With r2SCAN+rVV10, we obtain for VMoCu14 [No. 44] a net magnetization of 0.2 μB/atom.
Calculations on ScHf2Fe9 [R-3m] (+4.5% biaxial strain in the (0001) plane, other dimensions held) with PBEsol yield a net magnetization of 1.3 μB/atom.
Calculations on Fe2Ni9Si [No. 123] with optB88-vdW yield a net magnetization of 0.8 μB/atom.
With MS0, we obtain for Hf3FeCo2 [P4/mmm] (remark: doubtful) a net magnetization of 0.3 μB/atom.
With r²SCAN, we obtain for Nb2MnFeIr2Al2 [No. 115] (+1.5% biaxial strain in the (001) plane) a net magnetization of 0.6 μB/atom.
Calculations on Co3NiAl4 [No. 156] with PBEsol yield a net magnetization of 0.5 μB/atom.
Calculations on CuS2O7 [No. 2] with PBEsol (remark: doubtful) yield a net magnetization of 0.1 μB/atom.
With LDA, we obtain for FePd6Pt [No. 123] a net magnetization of 0.6 μB/atom.
With PBEsol+SOC, we obtain for GdTlSe2 [R-3m] a net magnetization of 1.7 μB/atom.
Calculations on Mn3Ge [No. 194] (+2.4% uniaxial strain along [1-100]) with AM05 yield a net magnetization of 1.1 μB/atom. Experiment gives unstrained Mn3Ge (D0_22, I4/mmm) a saturation moment per atom of 0.23 μB (298 K, composition Mn3.4Ge).
Calculations on NiPt [No. 10] (+3% uniaxial strain along [001], other dimensions held) with r²SCAN yield a net magnetization of 0.6 μB/atom. As measured, unstrained Ni0.5Pt0.5 (alloy, Fm-3m) has a saturation moment per atom of 0.22 μB (average moment per atom).
Calculations on Pb3NiN2O [No. 123] with revTPSS yield a net magnetization of 0.1 μB/atom.